First-principles data

compound	space group	method	remark	result	measured
Gd2CuO2N	Immm	r²SCAN+rVV10	-	maximum local magnetic moment 6.80 μB; saturation magnetisation μ_0M_s 0.00 T; E(lowest non-FM order) − E(FM) -7 meV per magnetic atom	-
CrTiO3	P2/m	r²SCAN+U	-	maximum local magnetic moment 2.95 μB; saturation magnetisation μ_0M_s 0.00 T; E(lowest non-FM order) − E(FM) -222.3 meV per magnetic atom	-
KMnZnSb2	I-4m2	r²SCAN	-	maximum local magnetic moment 4.07 μB; saturation magnetisation μ_0M_s 0.33 T; magnitude of the spin polarisation P at the Fermi energy 100 %; E(lowest non-FM order) − E(FM) 16 meV per magnetic atom	-
Cs5Fe2P4	C2	r²SCAN	-	maximum local magnetic moment 2.66 μB; saturation magnetisation μ_0M_s 0.00 T; E(lowest non-FM order) − E(FM) -227.6 meV per magnetic atom	-
BaN6W3	No. 176	r²SCAN	-	maximum local magnetic moment 0.48 μB; saturation magnetisation μ_0M_s 0.00 T; magnitude of the spin polarisation P at the Fermi energy 0.0 %; E(lowest non-FM order) − E(FM) -7.1 meV per magnetic atom	-
Fe2Li4O9Zr2	No. 65	r²SCAN+U	-	maximum local magnetic moment 3.94 μB; saturation magnetisation μ_0M_s 0.00 T; E(lowest non-FM order) − E(FM) -185 meV per magnetic atom	-
AgF6Ra	No. 2	r²SCAN+rVV10	-	maximum local magnetic moment 0.39 μB; saturation magnetisation μ_0M_s 0.00 T; E(lowest non-FM order) − E(FM) -2 meV per magnetic atom	-
NaLiSrFeN2	P-4n2	r²SCAN	-	maximum local magnetic moment 1.92 μB; saturation magnetisation μ_0M_s 0.00 T; magnitude of the spin polarisation P at the Fermi energy 0.0 %; E(lowest non-FM order) − E(FM) -13.5 meV per magnetic atom	-
CeCo2Ni2Si	No. 65	r²SCAN	-	maximum local magnetic moment 1.32 μB; saturation magnetisation μ_0M_s 0.00 T; magnitude of the spin polarisation P at the Fermi energy 0.0 %; E(lowest non-FM order) − E(FM) -13 meV per magnetic atom	-
SSeTa	No. 164	r²SCAN+rVV10	the magnetic order is undecided	maximum local magnetic moment 0.34 μB; saturation magnetisation μ_0M_s 0.14 T; magnitude of the spin polarisation P at the Fermi energy 42 %; E(lowest non-FM order) − E(FM) 0.0 meV per magnetic atom	-
CoRbS2	No. 63	r²SCAN	-	maximum local magnetic moment 2.16 μB; saturation magnetisation μ_0M_s 0.00 T; E(lowest non-FM order) − E(FM) -334 meV per magnetic atom	-
CoLi2O3	No. 12	r²SCAN+U	-	maximum local magnetic moment 0.93 μB; saturation magnetisation μ_0M_s 0.00 T; E(lowest non-FM order) − E(FM) -5 meV per magnetic atom	-
BaGdMo2O6	No. 4	r²SCAN+U	-	maximum local magnetic moment 6.89 μB; saturation magnetisation μ_0M_s 0.53 T; E(lowest non-FM order) − E(FM) -46 meV per magnetic atom	-
AsPdTi	No. 189	r²SCAN	-	maximum local magnetic moment 0.79 μB; saturation magnetisation μ_0M_s 0.00 T; magnitude of the spin polarisation P at the Fermi energy 0.0 %; E(lowest non-FM order) − E(FM) -33 meV per magnetic atom	-
AuCl5Mn	No. 79	r²SCAN+U	-	maximum local magnetic moment 4.21 μB; saturation magnetisation μ_0M_s 0.00 T; E(lowest non-FM order) − E(FM) -9.2 meV per magnetic atom	-
TiMn5Cu3Sn	Cm	r²SCAN+rVV10	-	maximum local magnetic moment 3.82 μB; saturation magnetisation μ_0M_s 0.00 T; magnitude of the spin polarisation P at the Fermi energy 0.0 %	-
CrSe3Y	No. 62	r²SCAN	-	maximum local magnetic moment 2.91 μB; saturation magnetisation μ_0M_s 0.32 T; E(lowest non-FM order) − E(FM) 8 meV per magnetic atom	-
Gd2HfO5	Cmcm	r²SCAN	-	maximum local magnetic moment 6.83 μB; saturation magnetisation μ_0M_s 0.00 T; E(lowest non-FM order) − E(FM) -4 meV per magnetic atom	-
SrCaCu2O4	P4/mmm	r²SCAN+rVV10	-	maximum local magnetic moment 0.46 μB; saturation magnetisation μ_0M_s 0.00 T; E(lowest non-FM order) − E(FM) -33 meV per magnetic atom	-
CuFe3O6	No. 155	r²SCAN	-	maximum local magnetic moment 3.82 μB; saturation magnetisation μ_0M_s 0.00 T; E(lowest non-FM order) − E(FM) -149 meV per magnetic atom	-
Tl2NiMnCl6	P4/mmm	r²SCAN+U	-	maximum local magnetic moment 4.41 μB; saturation magnetisation μ_0M_s 0.00 T; E(lowest non-FM order) − E(FM) -91 meV per magnetic atom	-
Co12Ni5Y2	No. 12	r²SCAN	-	maximum local magnetic moment 1.95 μB; saturation magnetisation μ_0M_s 1.13 T; magnitude of the spin polarisation P at the Fermi energy 57 %; E(lowest non-FM order) − E(FM) 84 meV per magnetic atom	-
Fe2KS3	No. 63	r²SCAN+rVV10	-	maximum local magnetic moment 3.04 μB; saturation magnetisation μ_0M_s 0.00 T; E(lowest non-FM order) − E(FM) -540 meV per magnetic atom	-
AmIn	P4/mmm	r²SCAN	-	maximum local magnetic moment 6.70 μB; saturation magnetisation μ_0M_s 0.00 T; magnitude of the spin polarisation P at the Fermi energy 0.0 %; E(lowest non-FM order) − E(FM) -18 meV per magnetic atom	-
Nb2O4Rb	No. 25	r²SCAN	-	maximum local magnetic moment 0.15 μB; saturation magnetisation μ_0M_s 0.00 T; magnitude of the spin polarisation P at the Fermi energy 91 %	-
Cl6CsOs	No. 148	r²SCAN+rVV10	-	maximum local magnetic moment 1.60 μB; saturation magnetisation μ_0M_s 0.00 T; E(lowest non-FM order) − E(FM) -32 meV per magnetic atom	-
CrFeSi2Y	No. 129	r²SCAN	-	maximum local magnetic moment 2.86 μB; saturation magnetisation μ_0M_s 0.00 T; magnitude of the spin polarisation P at the Fermi energy 0.0 %; E(lowest non-FM order) − E(FM) -151 meV per magnetic atom	-
F3Mn	No. 14	r²SCAN+U	-	maximum local magnetic moment 3.34 μB; saturation magnetisation μ_0M_s 0.90 T; E(lowest non-FM order) − E(FM) 9.2 meV per magnetic atom	F3Mn (monoclinic, C2/c): ordered moment 4 μB (for Mn, 4.2 K)
Cr3OsO6(OH)2	C2/m	r²SCAN	-	maximum local magnetic moment 2.47 μB; saturation magnetisation μ_0M_s 1.11 T	-
Sr2FeWO6	P21	r²SCAN+U	-	maximum local magnetic moment 3.35 μB; saturation magnetisation μ_0M_s 0.00 T; E(lowest non-FM order) − E(FM) -42 meV per magnetic atom	Sr2FeWO6 (P21/c): ordered moment 3.86 μB (for Fe, 10 K, neutron powder diffraction)
AgFe3Na2O6	No. 166	r²SCAN+U	the magnetic order is undecided	maximum local magnetic moment 4.03 μB; saturation magnetisation μ_0M_s 0.00 T; E(lowest non-FM order) − E(FM) -2 meV per magnetic atom	-
Al3NiRu2U3	No. 189	r²SCAN	-	maximum local magnetic moment 1.83 μB; saturation magnetisation μ_0M_s 0.00 T; magnitude of the spin polarisation P at the Fermi energy 0.0 %; E(lowest non-FM order) − E(FM) -23 meV per magnetic atom	-